## monoclinic ordered In0.625Al0.375P (No. 8)
HSE results
remark: without LO-TO splitting
top optical phonon: 438 cm⁻¹

## hexagonal In2MnZr6 (No. 189)
GGA-PBEsol results
remark: without LO-TO splitting
top optical phonon: 233 cm⁻¹

## RbKLiAs (P21/m)
GGA-PBEsol results
remark: without LO-TO splitting
top optical phonon: 476 cm⁻¹

## MnRu2Sb (Fm-3m)
HSE results
remark: without LO-TO splitting
top optical phonon: 243 cm⁻¹

## orthorhombic indium antimonate (No. 63)
r²SCAN results
remark: without LO-TO splitting
top optical phonon: 794 cm⁻¹

## orthorhombic BiFe2SbO8 (No. 71), +2.4% uniaxial strain along [100]
SevenNet-0 (machine-learned potential) results
remark: without LO-TO splitting
top optical phonon: 650 cm⁻¹

## tetragonal niobium arsenide (No. 109), +2% biaxial strain in the (110) plane
CHGNet 0.3.0 (machine-learned potential) results
remark: without LO-TO splitting
top optical phonon: 181 cm⁻¹
observed: unstrained NbAs (non-centrosymmetric body-centred tetragonal (NbAs type), I41md): highest zone-centre phonon 268.2 cm⁻¹ (single crystal, 300 K, polarized micro-Raman)

## cubic AlLa2Mg (No. 225), on the lattice of MgY2Al
SG4 results
remark: without LO-TO splitting
top optical phonon: 248 cm⁻¹

## cubic SnHf3O8 (No. 215)
GGA-PBEsol results
remark: without LO-TO splitting
top optical phonon: 709 cm⁻¹

## beta-lead(II) oxide (No. 57)
rVV10 results
remark: without LO-TO splitting
top optical phonon: 392 cm⁻¹

## trigonal TiHf2Se3Te3 (No. 156), +3% uniaxial strain along [11-20]
r²SCAN+D3(BJ) results
remark: without LO-TO splitting
top optical phonon: 263 cm⁻¹

## monoclinic HgSn3Pb2Se6 (No. 8), on the lattice of Pb2Sn3HgS6
SevenNet-l3i5 (machine-learned potential) results
remark: without LO-TO splitting
top optical phonon: 165 cm⁻¹